Calculated properties

Task: estimate the r2SCAN shifted to the HSE06 gap result for hexagonal Ho3CuSiSe7 (P63, #173).
Answer: long-wavelength index of refraction 2.77, high-frequency dielectric constant 7.70, index of refraction at 589 nm 3.01, double refraction at long wavelengths 0.066, birefringence at 589 nm 0.102 and photon energy at which the direct absorption coefficient reaches 1 μm⁻¹ 2.88 eV

Q: What does r2SCAN+U shifted to the HSE06 gap give for tetragonal CuCoAlO4 (P4122, #91)?
A: The long-wavelength index of refraction is 2.44, the high-frequency dielectric constant is 5.97, the index of refraction at 589 nm is 3.11, the double refraction at long wavelengths is 0.115, the birefringence at 589 nm is 0.563 and the photon energy at which the direct absorption coefficient reaches 1 μm⁻¹ is 1.91 eV.

Q: What does r2SCAN+rVV10 shifted to the HSE06 gap give for tetragonal PH4At (P4/nmm, #129)?
A: The long-wavelength index of refraction is 2.16, the high-frequency dielectric constant is 4.66, the index of refraction at 589 nm is 2.27, the double refraction at long wavelengths is 0.037, the birefringence at 589 nm is 0.043 and the Abbe number is 15.

Task: estimate the r2SCAN shifted to the HSE06 gap result for hexagonal KGaGe (P-6m2, #187).
Answer: long-wavelength index of refraction 3.84, high-frequency dielectric constant 14.7, index of refraction at 589 nm 2.66, double refraction at long wavelengths 2.170, birefringence at 589 nm 0.520 and photon energy at which the direct absorption coefficient reaches 1 μm⁻¹ 0.97 eV

Q: What does r2SCAN+rVV10 shifted to the HSE06 gap give for tetragonal Rb4LuSbCl12 (P4/mmm, #123)?
A: The long-wavelength index of refraction is 1.77, the high-frequency dielectric constant is 3.13, the index of refraction at 589 nm is 1.84, the double refraction at long wavelengths is 0.018, the birefringence at 589 nm is 0.036 and the photon energy at which the direct absorption coefficient reaches 1 μm⁻¹ is 2.43 eV.

Task: estimate the r2SCAN+U shifted to the HSE06 gap result for triclinic MgFe2(PO4)2 (P1, #1).
Answer: long-wavelength index of refraction 1.70, high-frequency dielectric constant 2.89, index of refraction at 589 nm 1.72, double refraction at long wavelengths 0.017, birefringence at 589 nm 0.019 and Abbe number 53

Task: estimate the r2SCAN shifted to the HSE06 gap result for rhombohedral Y9InSi3S21 (R3, #146).
Answer: long-wavelength index of refraction 2.52, high-frequency dielectric constant 6.35, index of refraction at 589 nm 2.65, double refraction at long wavelengths 0.006, birefringence at 589 nm 0.004 and Abbe number 15

Q: What does r2SCAN+rVV10 shifted to the HSE06 gap give for monoclinic TlAlThS4 (P21/m, #11)?
A: The long-wavelength index of refraction is 2.43, the high-frequency dielectric constant is 5.92, the index of refraction at 589 nm is 2.56, the double refraction at long wavelengths is 0.027, the birefringence at 589 nm is 0.028 and the Abbe number is 15.

Q: What does r2SCAN shifted to the HSE06 gap give for rhombohedral NaLi2IrCl6 (R3, #146)?
A: The long-wavelength index of refraction is 1.86, the high-frequency dielectric constant is 3.45, the index of refraction at 589 nm is 1.90, the double refraction at long wavelengths is 0.006, the birefringence at 589 nm is 0.008 and the Abbe number is 27.

Q: What does r2SCAN shifted to the HSE06 gap give for KSF5 (Cc)?
A: The long-wavelength index of refraction is 1.48, the high-frequency dielectric constant is 2.20, the index of refraction at 589 nm is 1.50, the double refraction at long wavelengths is 0.130, the birefringence at 589 nm is 0.137 and the Abbe number is 58.

Q: What does r2SCAN shifted to the HSE06 gap give for La2TiVN5 (Cmc21)?
A: The long-wavelength index of refraction is 2.94, the high-frequency dielectric constant is 8.62, the index of refraction at 589 nm is 3.28, the double refraction at long wavelengths is 0.235, the birefringence at 589 nm is 0.380 and the photon energy at which the direct absorption coefficient reaches 1 μm⁻¹ is 1.92 eV.

Q: What does r2SCAN+rVV10 shifted to the HSE06 gap give for orthorhombic Sr11P10 (Immm, #71)?
A: The long-wavelength index of refraction is 2.94, the high-frequency dielectric constant is 8.62, the index of refraction at 589 nm is 3.69, the double refraction at long wavelengths is 0.044, the birefringence at 589 nm is 0.261 and the photon energy at which the direct absorption coefficient reaches 1 μm⁻¹ is 1.47 eV.

Task: estimate the r2SCAN+U shifted to the HSE06 gap result for monoclinic K3Mn(AsO4)2 (C2/m, #12).
Answer: long-wavelength index of refraction 1.76, high-frequency dielectric constant 3.08, index of refraction at 589 nm 1.80, double refraction at long wavelengths 0.078, birefringence at 589 nm 0.106 and Abbe number 23

Measurements on Zn2SnO4 (Fd-3m) find a refractive index of 2 and an electronic permittivity of 4.13 (film, optical reflectance).
Q: What does r2SCAN shifted to the HSE06 gap give for ordered inverse spinel Zn2SnO4 (P4122, #91)?
A: The long-wavelength index of refraction is 1.93, the high-frequency dielectric constant is 3.71, the index of refraction at 589 nm is 1.97, the double refraction at long wavelengths is 0.002, the birefringence at 589 nm is 0.002 and the Abbe number is 30.

Task: estimate the r2SCAN+rVV10 shifted to the HSE06 gap result for SrSb2S4 (Cmcm).
Answer: long-wavelength index of refraction 3.71, high-frequency dielectric constant 13.8, index of refraction at 589 nm 4.34, double refraction at long wavelengths 0.547, birefringence at 589 nm 0.209 and photon energy at which the direct absorption coefficient reaches 1 μm⁻¹ 0.96 eV

Task: estimate the r2SCAN shifted to the HSE06 gap with spin–orbit coupling result for monoclinic BiAlSe (P21/m, #11).
Answer: long-wavelength index of refraction 3.36, high-frequency dielectric constant 11.3, index of refraction at 589 nm 3.63, double refraction at long wavelengths 0.991, birefringence at 589 nm 0.462 and photon energy at which the direct absorption coefficient reaches 1 μm⁻¹ 0.63 eV